Computed values

Crystal & Symmetry & Case & Functional & Result & experiment \\
\hline
MgPt3Ga3 & R3m & - & r2SCAN & ΔEf -0.71 eV atom⁻¹ & - \\
Cr₂AlB₂ MAB phase & - & - & r²SCAN, from the optical spectrum & free-carrier plasma frequency ωp 2.84 eV & - \\
Sr4CaO5 & C2/m & - & r²SCAN0 & magnetic moment 0.00 μB per atom & - \\
rhombohedral Zr₂Mo₂C₃ & R3̄m, No. 166 & - & r2SCAN & magnetic moment 0.00 μB per atom & - \\
rhombohedral TiNb₃O₆ & R3̄, No. 148 & - & G0W0 with spin-orbit coupling & computed VBM–CBM gap 1.24 eV & - \\
delafossite SmCuO₂ & - & - & r²SCAN+U+rVV10 & modulus of rigidity (G) 30 GPa; elastic modulus 83 GPa & - \\
delafossite CuGaO₂ & - & - & r2SCAN & average volume per atom 10.9 Å³ per atom & volume 11.32 Å³/atom (diffraction) \\
KSr8 & I4/mmm & (110) surface & r2SCAN & γ_surf 0.30 J/m^2 & - \\